Simulation summary

Bi4I3Br (Cm) was studied in PBE+D3(BJ) (remark: doubtful), where its average high-frequency dielectric constant equals 10.65 and its long-wavelength index of refraction (isotropic average) equals 3.264.
Neutral H at an interstitial site in orthorhombic HfRu (Cmmm) (-2% biaxial strain in the (110) plane, 32-atom supercell) was studied in DFT-PBEsol, where its maximum host-atom displacement Δr_max equals 0.116 Å.
The (110) surface of LiIrGa2 (Fm-3m) (6.4 Å film) was studied in DFT (LDA) (remark: doubtful: it includes the strain energy of another functional's geometry), where its specific surface energy equals 1.3 J/m2.
A sheet of MgCd2Cl6 (P-31m) (2 layers) was studied in HSE06@PBE, where its theoretical bandgap energy equals 5.3 eV.
Within DFT-PBE, a (112̄0)-oriented surface of rhombohedral Sn₃SiGeC₃ (R3m) (3.6 Å thin film) is found to have an ionization potential (IP) of 4.3 eV.
The (100) surface of RuPdNiSi6 (I4mm) (7.8 Å film) was studied in PET-OMat-S (machine-learned potential), where its specific surface energy equals 1.1 J/m2.
Within DFT-PBEsol, monoclinic PtPdSe₄ (P2₁/c) is found to have a shortest interatomic distance d_min of 2.416 Å.
monoclinic Mo₃Ni₂ (C2/m) was studied in LAK (remark: doubtful: it includes the strain energy of another functional's geometry), where its E_form equals 0.1 eV atom⁻¹.
monoclinic Ni₂Cu₃Al₅ (Cm) was studied in PET-OMat-S (machine-learned potential) (remark: without LO-TO splitting), where its maximum zone-center phonon frequency (no LO-TO splitting) equals 379 cm-1.
A slab model of the (100) surface of IrSi (thickness ≈ 8 Å, Al substituted for the outermost Si) was studied in optB86b-vdW, where its density of states N(E) averaged over approximately EF ± 0.2 eV equals 0.600 states/eV per atom.
Within DFT-PBE, orthorhombic Zr₃CN₂ (Fmmm) is found to have a mean atomic volume of 12 Å³ per atom.
A (100)-oriented surface of tetragonal HfSiO₄ (P4̄2₁m) (6.7 Å thin film) was studied in DFT-r2SCAN, where its theoretical bandgap energy equals 4.0 eV. In the lab, bulk HfSiO4 (amorphous) shows a band gap of 6.0 eV.
Within DFT-PBE, a (100)-oriented surface of orthorhombic CsCNO (Pnma) (3.9 Å thin film) (remark: doubtful: it includes the strain energy of another functional's geometry) is found to have a specific surface energy of 0.1 J/m2.
A neutral W vacancy (site 1 of 2) in WTe2 (Pmn21) (24-atom cell) was studied in rev-vdW-DF2, where its density of states N(E) averaged over approximately EF ± 0.4 eV equals 0.433 states/eV per atom.
Within DFT-PBE, a nanosheet of Hf₂Se₃S is found to have an EA of 5.0 eV.
W-site Cr (3-fold site) in hexagonal W₃AlC₂ (P6₃/mmc) (dopant: Cr, 16.7%) was studied in DFT-PBEsol, where its density of states N(E) averaged over approximately EF ± 0.4 eV equals 0.669 states/eV per atom.
monoclinic LaZr₃Si₄ (Pm) (ε_biaxial = -0.75%, strain plane (001) in the ordered-cell basis) was studied in WC, where its density of states N(E) averaged over approximately EF ± 0.4 eV equals 0.471 states/eV per atom.
Within DFT-PBE, the (110) surface of LiH (Fm-3m) (7.0 Å film) is found to have a theoretical Eg^dir of 2.946 eV.
Within DFT-PBEsol, a neutral vacant Si site (next to 2 Co, 4 Ni and 2 Si) in orthorhombic CoNiSi₂ (Pmc2₁) (32 atoms per supercell) is found to have a density of states N(E) averaged over approximately EF ± 0.4 eV of 0.466 states/eV per atom.
Within WC, Ti2N2O (Cmc21) (remark: doubtful: it includes the strain energy of another functional's geometry) is found to have an E_form of -2.1 eV atom⁻¹.
Within PBE+D3(BJ), trigonal Pt₂SeSTe₂ (P3m1) (remark: doubtful) is found to have a density of states N(E) averaged over approximately EF ± 0.4 eV of 0.373 states/eV per atom.
Li2CN2 (I4/mmm) was studied in DFT-PBE, where its lattice parameter along the a axis equals 3.702 Å and its c lattice constant equals 8.724 Å. In the lab, it shows a = 3.687, c = 8.668 Å (X-ray diffraction).
Within DFT-PBE, a (100)-oriented surface of tetragonal TaNbN (P4/nmm) (7.9 Å thin film) is found to have a mean nearest-neighbour (NN) spacing of 2.131 Å, a geometric slab thickness excluding atomic radii of 6.580 Å and a shortest interatomic distance d_min of 2.007 Å.
A (112̄0)-oriented surface of rhombohedral HgZnTe₂ (R3m) (4.4 Å thin film) was studied in PBE+D3, where its ionization potential (IP) equals 5.2 eV.
A (101̄0)-oriented surface of hexagonal TiSiC₂ (P6₃mc) (14.0 Å thin film) was studied in DFT-PBEsol, where its EA equals 4.4 eV.
A neutral vacant N site in trigonal Hf₄Al₂CN (P3̄m1) (32-atom supercell, referenced to the pure elements) was studied in DFT-PBEsol, where its defect formation enthalpy ΔHf equals 4.9 eV.
monoclinic RbGeBrI₂ (Cm) was studied in DFT (LDA), where its mean atomic volume equals 36 Å³ per atom.
Within DFT (LDA), monoclinic AlCu (C2/m) is found to have a density of states N(E) averaged over approximately EF ± 0.2 eV of 0.345 states/eV per atom.
Te-site Sb in trigonal TaMoSe₃Te (P3m1) (on 1 of 4 sublattice sites) was studied in PBE+D3(BJ), where its lattice parameter along the a axis equals 3.344 Å, its c lattice constant equals 13.15 Å, its average of the 3 shortest interatomic distances from the doping site equals 2.939 Å and its per-atom volume change ΔV/V0 equals -1.440 %.
hexagonal MoVS₂Se₂ (P6̄m2) was studied in rev-vdW-DF2, where its density of states N(E) averaged over approximately EF ± 0.4 eV equals 0.296 states/eV per atom, its spin polarisation of the electronic states near the Fermi level equals -8.22 % and its maximum atom-resolved spin moment equals 0.754 Bohr magnetons.
Within PET-OMat-S (machine-learned potential), a neutral Sb vacancy (site 2 of 2) in In4PSb3 (Pmm2) (32-atom cell, from the pure elements) is found to have a defect formation enthalpy ΔHf of 1.9 eV.
Within BLYP+D3(BJ), BiSbSeTe2 (C2/m) (remark: doubtful: the gap is so narrow that the bands may be inverted) is found to have a mh* (harmonic average over directions) of 0.113 m0.